When ordered Sc0.4In0.2Al0.4N (space group C2/m) is calculated with PBE, the computed max. energy gap near EF is 1.765 eV and the computed energy gap between occupied and unoccupied states is 1.765 eV.
We ran HSEsol on a neutral O self-interstitial in rhombohedral barium titanate (35-site supercell) and found that its computed max. energy gap near EF is 3.797 eV and its computed energy gap between occupied and unoccupied states is 3.797 eV. As measured, undoped BaTiO3 (perovskite, P4mm) has a band gap of 3.3 eV (approximate).
When ordered Hf0.25Ti0.5Zr0.25S2 (space group P2/m) is calculated with r2SCAN+rVV10, the computed max. energy gap near EF is 0.309 eV and the computed energy gap between occupied and unoccupied states is 0.309 eV.
We ran HSE06@PBE on antimony trisulfide (space group Pnma) and found that its computed max. energy gap near EF is 1.647 eV and its computed energy gap between occupied and unoccupied states is 1.647 eV. Experiment gives Sb2S3 (Pnma) a band gap of 1.72 eV (orthorhombic, 298 K, direct).
We ran PBE on an As atom occupying a Se lattice site (next to 2 Ge and 1 Sn) in ordered Sn0.25Ge0.75S0.25Se0.75 (space group Pm) (1 out of 12) and found that its computed max. energy gap near EF is 0.475 eV and its computed energy gap between occupied and unoccupied states is 0.000 eV.
When anduoite (ruthenium diarsenide) is calculated with HSE06, the computed max. energy gap near EF is 1.042 eV and the computed energy gap between occupied and unoccupied states is 1.042 eV. Experiment gives it a band gap of 0.8 eV (powder, 300 K, optical reflectance).
When a Cl atom occupying a S lattice site (site 3 of 5) in ordered Hg0.2Zn0.8S (space group R3m) (6.67% Cl doping) is calculated with PBEsol, the computed max. energy gap near EF is 0.662 eV and the computed energy gap between occupied and unoccupied states is 0.000 eV.
We ran r²SCAN on neutral Ge on the Si site in ordered Ge0.5Si0.5O2 (space group Cmmm) (48-site supercell) and found that its computed max. energy gap near EF is 3.994 eV and its computed energy gap between occupied and unoccupied states is 3.994 eV.